DFT results

Formula & Space group & Case & Theory & Remark & Result & measured \\
\hline
Y$_{5}$SbSe$_{4}$ & C2/m, No. 12 & - & r2SCAN & - & average DOS within approximately ±0.4 eV of the Fermi level 0.473 states/eV per atom & - \\
MoCuAl$_{4}$ & I4/mmm, No. 139 & Cd at the Al position ($\mathrm{Cd_{Al}}$), 1 out of 16 & r2SCAN & - & average DOS within approximately ±0.4 eV of the Fermi level 0.158 states/eV per atom & - \\
YMn6Sn6 & P6/mmm & - & LDA & - & average DOS within approximately ±0.4 eV of the Fermi level 0.834 states/eV per atom; spin polarisation near the Fermi level -36.21 %; largest local magnetic moment (spin contribution) 3.456 Bohr magnetons & ordered moment = 1.95 μB (single crystal, for Mn, 1.5 K, single-crystal neutron diffraction) \\
Cu$_{5}$AsSe$_{6}$ & C2/m, No. 12 & neutral vacant Se site ($\mathrm{Va_{Se}}$) (site 1 of 2), 36-site supercell & r2SCAN & - & average DOS within approximately ±0.4 eV of the Fermi level 0.436 states/eV per atom & - \\
TaNb7P8 & Cmm2 & - & HSE06 & - & average DOS within approximately ±0.4 eV of the Fermi level 0.126 states/eV per atom; arithmetic mean of the Voigt and Reuss shear moduli 122.1 GPa; E$_{VRH}$ 307.1 GPa; Poisson's ratio (Voigt–Reuss–Hill average) 0.257 & - \\
ordered RuGe$_{0.125}$Si$_{0.875}$ & P4/mmm, No. 123 & - & PBEsol & - & average DOS within approximately ±0.4 eV of the Fermi level 0.170 states/eV per atom & - \\
RhZn$_{7}$ & Fm$\bar{3}$m, No. 225 & neutral vacant Zn site ($\mathrm{Va_{Zn}}$) (next to 2 Rh and 10 Zn), 32-site supercell & HISS & - & average DOS within approximately ±0.4 eV of the Fermi level 0.284 states/eV per atom & - \\
CaMg5Sc4 & P4/mmm & neutral Sc-on-Mg antisite (site 1 of 3), 40-atom cell & r2SCAN & - & average DOS within approximately ±0.4 eV of the Fermi level 1.029 states/eV per atom & - \\
RuCu$_{3}$Al$_{6}$ & P3m1, No. 156 & neutral Cu interstitial ($\mathrm{Cu_{i}}$), 40-site supercell & LDA & - & average DOS within approximately ±0.4 eV of the Fermi level 0.208 states/eV per atom & - \\
ordered SrPd$_{2}$P$_{0.5}$Sb$_{1.5}$ & P$\bar{4}$m2, No. 115 & Sn at the Sb position ($\mathrm{Sn_{Sb}}$) (4-fold site), 1 out of 12 & OFR2 & - & average DOS within approximately ±0.4 eV of the Fermi level 0.493 states/eV per atom & - \\
LaNiAl & P2$_{1}$/c, No. 14 & - & HSE06 & - & average DOS within approximately ±0.4 eV of the Fermi level 0.393 states/eV per atom & - \\
PtCoGe & P3m1 & neutral Co vacancy (14-fold site), 36-atom cell & PBEsol & doubtful & average DOS within approximately ±0.4 eV of the Fermi level 0.713 states/eV per atom & - \\
paramontroseite vanadium dioxide & Pnma, No. 62 & Bi at the vanadium position ($\mathrm{Bi_{V}}$), 1 out of 8 & WC & - & average DOS within approximately ±0.4 eV of the Fermi level 0.441 states/eV per atom; spin polarisation near the Fermi level 86.33 %; net spin magnetic moment per cell 5.995 Bohr magnetons; largest local magnetic moment (spin contribution) 1.108 Bohr magnetons & - \\
YCo$_{2}$Si$_{2}$ & I4/mmm, No. 139 & Fe at the Co position ($\mathrm{Fe_{Co}}$), Fe doping level: 10% & HISS & - & average DOS within approximately ±0.4 eV of the Fermi level 0.217 states/eV per atom & - \\
Ru2B3 & P63/mmc & Nb substituting for Ru, 1 in 16 & r2SCAN+D3(BJ) & - & average DOS within approximately ±0.4 eV of the Fermi level 0.217 states/eV per atom & - \\
La$_{3}$SnO$_{3}$ & C2/m, No. 12 & Ga at the Sn position ($\mathrm{Ga_{Sn}}$), 1 out of 4 & HSE06 & doubtful: the average over energy may be far from the value at the Fermi level itself, and can even change the other way & average DOS within approximately ±0.4 eV of the Fermi level 0.123 states/eV per atom & - \\
ordered ZrCuGe$_{0.5}$Si$_{0.5}$As & P$\bar{4}$m2, No. 115 & neutral vacant Zr site ($\mathrm{Va_{Zr}}$), 32-site supercell & r2SCAN & - & average DOS within approximately ±0.4 eV of the Fermi level 0.276 states/eV per atom & - \\
Sr$_{2}$PdZn$_{3}$Ga$_{4}$ & C222, No. 21 & - & WC & - & average DOS within approximately ±0.4 eV of the Fermi level 0.421 states/eV per atom & - \\
ordered Hf$_{0.5}$Ti$_{0.5}$MoN & Pm, No. 6 & neutral Mo-on-Ti antisite defect ($\mathrm{Mo_{Ti}}$), 24-site supercell & PBEsol & doubtful: the average over energy may be far from the value at the Fermi level itself, and can even change the other way & average DOS within approximately ±0.4 eV of the Fermi level 0.493 states/eV per atom & - \\
tetragonal Cu$_{3}$AsS$_{4}$ & - & Hg at the Cu position ($\mathrm{Hg_{Cu}}$) (site 1 of 2), 1 out of 15 & PBEsol & - & average DOS within approximately ±0.4 eV of the Fermi level 0.278 states/eV per atom & - \\
Zr$_{4}$GaSnC$_{2}$ & P$\bar{6}$m2, No. 187 & neutral Sn-on-Ga antisite defect ($\mathrm{Sn_{Ga}}$), 32-site supercell & HSE06 & - & average DOS within approximately ±0.4 eV of the Fermi level 0.267 states/eV per atom & - \\
Ta$_{3}$B$_{4}$ & Immm, No. 71 & - & N12 & - & average DOS within approximately ±0.4 eV of the Fermi level 0.280 states/eV per atom & - \\
BaRh6Ge4 & P-6m2 & neutral Ge vacancy (10-fold site), 33-atom cell & r2SCAN+D3(BJ)-ATM & - & average DOS within approximately ±0.4 eV of the Fermi level 0.515 states/eV per atom & - \\
Ti$_{2}$Ir$_{3}$Pt$_{3}$ & Pmmm, No. 47 & neutral vacant Ti site ($\mathrm{Va_{Ti}}$), 32-site supercell & HSE06 & - & average DOS within approximately ±0.4 eV of the Fermi level 0.366 states/eV per atom & - \\
Mn$_{9}$SiGe$_{2}$ & P$\bar{3}$m1, No. 164 & - & SOGGA11 & - & average DOS within approximately ±0.4 eV of the Fermi level 1.425 states/eV per atom; spin polarisation near the Fermi level 41.46 %; largest local magnetic moment (spin contribution) 1.713 Bohr magnetons; excess enthalpy over a mechanical mixture of Pm$\bar{3}$m Mn$_{3}$Ge and Pm$\bar{3}$m Mn$_{3}$Si 2.595 meV atom⁻¹ & - \\
La$_{2}$Pt$_{3}$Sn & P6$_{3}$/mmc, No. 194 & neutral Pt-on-Sn antisite defect ($\mathrm{Pt_{Sn}}$), 36-site supercell & HSE12 & - & average DOS within approximately ±0.4 eV of the Fermi level 0.488 states/eV per atom & - \\
Zr3Ir2NiZn2Ga & Cm & Hf substituting for Zr (site 1 of 2), 1 in 9 & PBEsol & - & average DOS within approximately ±0.4 eV of the Fermi level 0.631 states/eV per atom & - \\
Ta$_{4}$CoP & P4/mcc, No. 124 & As at the P position ($\mathrm{As_{P}}$), 1 out of 4 & r2SCAN & - & average DOS within approximately ±0.4 eV of the Fermi level 0.625 states/eV per atom & - \\
CoSeS & P213 & - & GAM & - & average DOS within approximately ±0.4 eV of the Fermi level 0.783 states/eV per atom & - \\
MoFe$_{4}$Pt & F$\bar{4}$3m, No. 216 & neutral vacant Mo site ($\mathrm{Va_{Mo}}$), 24-site supercell & PBEsol & doubtful & average DOS within approximately ±0.4 eV of the Fermi level 0.912 states/eV per atom; spin polarisation near the Fermi level -0.95 %; net spin magnetic moment per cell 27.68 Bohr magnetons; largest local magnetic moment (spin contribution) 1.863 Bohr magnetons & - \\
Ti$_{2}$CrCN$_{2}$ & I4mm, No. 107 & neutral N interstitial ($\mathrm{N_{i}}$), 30-site supercell & r2SCAN & not the ground state & average DOS within approximately ±0.4 eV of the Fermi level 0.231 states/eV per atom; spin polarisation near the Fermi level -22.47 %; net spin magnetic moment per cell 12.24 Bohr magnetons; largest local magnetic moment (spin contribution) 2.345 Bohr magnetons & - \\
ordered Sn$_{0.25}$Ge$_{0.6875}$Si$_{0.0625}$ & P3m1, No. 156 & neutral vacant Sn site ($\mathrm{Va_{Sn}}$) (site 4 of 4), 48-site supercell & HISS & doubtful: a label or description may not fit the structure that was computed & average DOS within approximately ±0.4 eV of the Fermi level 0.112 states/eV per atom & - \\